DFT results

Crystal & Space group & Case & Method & Result \\
\hline
Bi₂S₁₁ & P1̄ & - & r²SCAN & E_f -0.1 eV/atom \\
BaHgSe₂ & Pmc2₁ & - & a Pourbaix diagram (r²SCAN+rVV10, with tabulated energies of ions and oxides) & maximum fraction of atoms other than O and H dissolved or released as gas at pH 7 between −0.7 and 0.7 V 75 %; volume ratio of oxygen-containing solid products to the parent phase at its least stable potential between −0.7 and 0.7 V at pH 7 0.0; max. ΔG_pbx (pH 7, −0.7 to 0.7 V) 0.61 eV/atom \\
YScGe₃ & C222₁ & - & r²SCAN & theoretical density 5.63 g/cc; E_compound − E_competing phases 42 meV/atom; crystal binding energy relative to isolated atoms 4.69 eV/atom; density of states at the Fermi level 0.34 per eV per atom \\
Co3PdN & Pm-3m & transition: Curie & PBE linear response & Curie-Weiss temperature from linear response 1103 K \\